Simulation summary

When tetragonal SrB2C2 in I4/mcm, tetragonal is calculated with r2SCAN, the density is 3.723 g/cm³, the mean NN distance is 1.810 Å, the cell length a is 5.399 Å, the c is 8.158 Å and the average bond length from Sr to its 16 closest atoms is 2.899 Å.
Experimentally, YCu (Pm-3m) has a Poisson's ratio of 0.3 (from measured elastic constants). Experimentally, YCu (Pnma) has a Debye temperature of 260 K (calorimetric, calorimetry 2-80 K). When cubic YCu in Pm-3m, cubic is calculated with PET-OMAD-S (machine-learned potential), the Poisson's ratio (Voigt–Reuss–Hill average) is 0.299, the polycrystalline longitudinal elastic wave velocity v_l is 4.312 km s⁻¹, the speed of sound (shear waves, polycrystal) is 2.311 km s⁻¹ and the θ_D from elastic constants is 282.7 K.
When monoclinic AlAsSe3 in C2/m, monoclinic is calculated with SCAN0, the theoretical band gap E_g is 2.26 eV.
We ran PBEsol on tetragonal Y3OsZn2 in P4/mmm, tetragonal and found that its lowest optical phonon frequency at Γ (imaginary shown as negative) is 75.85 cm^-1.
When orthorhombic Cs2CuCl in Cmcm, orthorhombic is calculated with AM05 (remark: doubtful: it includes the strain energy of another functional's geometry), the ΔH_f is -0.73 eV per atom.
We ran MACE-MPA-0 (machine-learned potential) on hexagonal Hf3PtAl3Si2 in P-62m, hexagonal and found that its lowest optical phonon frequency at Γ (imaginary shown as negative) is 83.21 cm^-1.
We ran r2SCAN on tetragonal CoIrNi2Cu8 in I4/mmm, tetragonal and found that its ΔH_f is 0.06 eV per atom.
We ran r2SCAN on cubic Hf2RuCu in Fm-3m, cubic (-0.8% uniaxial strain along [110]) and found that its density is 12.85 g/cm³, its mean NN distance is 2.790 Å, its shortest Hf–X distance (X in the first shell) is 2.789 Å, its longest Hf–neighbour distance in the first coordination sphere is 2.806 Å and its mean ε_trans is 0.293 %.
We ran HSE12s on hexagonal Mg4IrPdIn2 in P-6m2, hexagonal and found that its theoretical band gap E_g is 0.00 eV.
When BaCaZnCd in F-43m (on the lattice of BaCaZnIn) is calculated with PBEsol (remark: doubtful), the λ is 0.681.
We ran MACE-MPA-0 (machine-learned potential) on orthorhombic W2Re in Cmmm, orthorhombic and found that its mean atomic volume is 15.6 Å3/atom.
When orthorhombic Ga3AlP2As2 in Fmm2, orthorhombic is calculated with PBEsol, the mean atomic volume is 21.4 Å3/atom.
When orthorhombic HgZnSe2 in Pmc21, orthorhombic is calculated with HSE06, the ΔH_f is -0.58 eV per atom.
We ran HSE06 on orthorhombic CuAg2SbTe4 in Cmmm, orthorhombic (remark: doubtful: the cell and its end members may not have kept one structure) and found that its E_mix (ref. Ag3SbTe4 and Cu3SbTe4, both C2/m) is 15.62 meV atom⁻¹.
When tetragonal BaSrCa2Sb2O in I4mm, tetragonal is calculated with PBEsol0, the theoretical band gap E_g is 1.81 eV.
When rhombohedral Au2SiSb in R-3m, rhombohedral is calculated with optB88-vdW (remark: doubtful: it includes the strain energy of another functional's geometry), the ΔH_f is 0.06 eV per atom.